Simulation summary

According to HSE06, a freestanding sheet of Mo1 S1 Se1 (two layers, parallel, Se over Mo) (remark: doubtful) has an electron affinity of 4.95 eV.
At the GFN1-xTB (tight binding) level, 2H-WSe2 in P63/mmc shows a hole mass (harmonic mean over directions) of 0.771 m_e. Experiment gives WSe2 (single layer, P63/mmc) a hole mass of 0.54 m_e (monolayer, film, ARPES).
According to LDA, Cd2 S1 Se2 Te1 Zn2 in R3m (1 + 1 superlattice) (remark: doubtful: the gap is so narrow that the bands may be inverted) has a mean electron effective mass of 0.06 electron masses.
According to Stillinger-Weber (force field), Cd3ZnS2Te2 in Pm has a shear modulus (Hill average) of 29.36 GPa, a Young's modulus (Hill average) of 75.25 GPa, a highest zone-centre vibration of the computed cell of 397.3 cm⁻¹, a Poisson's ratio (Hill average) of 0.282, a longitudinal speed of sound in a polycrystal of 4.237 km/s and a transverse speed of sound in a polycrystal of 2.336 km/s.
At the EAM (force field) level, CoPt2Ni2 in R3m shows a bulk modulus of 197 GPa.
According to SCAN, a freestanding sheet of Ga1 S3 Sc1 (remark: doubtful) has an electron affinity of 3.76 eV.
According to PBEsol, Cd2MgZnAs2I2 in Pm (2 + 2 superlattice) has a mean distance from Zn to its nearest neighbour of 2.338 Å and a mean distance from Mg to its nearest neighbour of 2.508 Å.
According to SevenNet-0 (machine-learned potential), B4 Co1 Fe1 Pd1 Pt1 in P1 (2 + 2 superlattice) (remark: doubtful: it relaxed to a cell whose proportions differ from the given one's by over 8%) has a bulk modulus of 210 GPa.
At the PBEsol level, Al2 Mo1 N4 W1 in P3m1 (1 + 1 superlattice) shows a volume of 11.1 Å³ per atom.
According to TPSS, As2 Mo1 Ta1 in P2₁/m has a density of states within about 0.4 eV of the Fermi level of 0.550 states/eV per atom.
According to r2SCAN, Ge2 Hf1 Si2 Ti2 Zr1 in Pm (1 + 1 superlattice) has a density of states within about 0.4 eV of the Fermi level of 0.343 states/eV per atom.
At the PBE level, ordered Zr₀.₅Ti₀.₅N in P4/mmm (1 + 1 superlattice) shows a density of states within about 0.4 eV of the Fermi level of 0.434 states/eV per atom.
According to PBE+D3(BJ), a freestanding sheet of Bi2 Se2 Te1 (two layers, parallel, Se over Bi) has an electron affinity of 4.70 eV.
According to PBEsol, YScIn2Al2N6 in P3m1 (1 + 1 superlattice) has a density of 6.186 g/cm³, a mean distance to the nearest neighbour of 2.203 Å, a lattice constant a of 3.177 Å, a lattice constant c of 15.40 Å, a mean distance from Sc to its 6 nearest neighbours of 2.229 Å and a mean distance from Y to its 6 nearest neighbours of 2.325 Å.
According to MACE-MPA-0 (machine-learned potential), Mg3S2Se in P-3m1 has a formation energy of -1.35 eV per atom.
At the PBE+D3 level, alpha-ThSi2-type lanthanum digermanide shows a density of states within about 0.4 eV of the Fermi level of 0.441 states/eV per atom.
At the PBEsol level, MnSb in P63/mmc shows a formation energy of 0.00 eV per atom. Experimentally, it has a formation enthalpy of -27.2 kJ/mol (hexagonal, 298 K).
According to PBE+SOC, a freestanding sheet of germanium selenide (remark: doubtful) has an ionization potential of 5.94 eV.
At the PBE level, Ca1 Fe2 O4 Sr1 in P4/mmm (1 + 1 superlattice) shows a net magnetic moment of 0.73 μB per atom.
According to PET-MAD-S 1.6 (machine-learned potential), Cl2 Li2 N2 Nb1 Ta1 in P6̄m2 (3 + 3 superlattice) has a formation energy of -1.04 eV per atom.
According to PBEsol, HfZrNbNiSi4 in Pm (1 + 1 superlattice) has a calculated band gap of 0.00 eV.
At the PBE+D3(BJ) level, a freestanding sheet of gallium telluride (two layers, parallel, Te over a hollow) shows a binding energy of the two layers of 0.307 J/m².
According to PBE+D3(BJ), a sheet of In2SeS (two layers, parallel, Se over S) has a calculated band gap of 1.32 eV.
At the PBE level, As1 Nb3 P2 in Imm2 shows a volume of 16.5 Å³ per atom.
At the r2SCAN level, Ge1 Si7 Ta2 W2 in Imm2 (1 + 1 superlattice) shows a volume of 14.1 Å³ per atom.
At the PET-MAD-S 1.6 (machine-learned potential) level, C1 Hf1 N1 Zr1 in Pm (2 + 2 superlattice) shows a formation energy of -1.59 eV per atom.
At the LDA level, ordered SnS₀.₅Se₀.₅ in Pmn2₁ shows a formation energy of -0.44 eV per atom.
According to rev-vdW-DF2, Ge4 S1 Se1 Te2 in Pm has a volume of 25.2 Å³ per atom.
At the HSE06 level, rutile tin dioxide shows a calculated band gap of 2.40 eV. In experiments on SnO2 (P42/mnm), the band gap is 3.6 eV (bulk).
At the PBEsol+D3(BJ) level, a sheet of InGaSe2 (two layers, turned 180°, Se over Se) (remark: doubtful) shows an ionization potential of 5.39 eV.
At the LAK level, Ag2 Nb1 O6 Ta1 in R3̄ (1 + 1 superlattice) shows a hole mass (harmonic mean over directions) of 1.803 m_e.
According to r2SCAN, Ge4 Mo1 Si4 W1 Zr2 in Pmm2 (1 + 1 superlattice) has a density of 7.641 g/cm³, a mean distance to the nearest neighbour of 2.732 Å, a lattice constant a of 4.720 Å, a lattice constant b of 4.744 Å, a lattice constant c of 8.396 Å and a mean distance from W to its 10 nearest neighbours of 2.760 Å.